crystal & space group & case & experimental value & functional & result \\
\hline
CO2 & Pnma & - & CO2 (Pa-3): volume = 14.82 Å³/atom (150 K, diffraction) & r²SCAN+rVV10 & mean atomic volume 13.5 Å³ per atom \\
Ba$_2$SrI$_6$ & P-62m & - & - & DFT (PBEsol) & elastic constant C$_{13}$ 19.65 GPa; elastic constant C$_{33}$ 34.27 GPa; elastic constant C$_{44}$ 15.74 GPa; Poisson's ratio (Voigt–Reuss–Hill average) 0.308; isotropic aggregate V$_P$ 2.814 km/s; transverse sound velocity v$_t$ of the polycrystalline aggregate 1.483 km/s \\
V$_5$CuOs$_4$ & P4/mmm & - & - & AM05 & density of electronic states g(E) within roughly 0.2 eV on either side of the Fermi level 1.259 states/eV per atom \\
CoPtBr$_6$ & C2/m & ferromagnetic configuration & - & hybrid DFT (HSE06) & maximum local spin moment 2.669 Bohr magnetons \\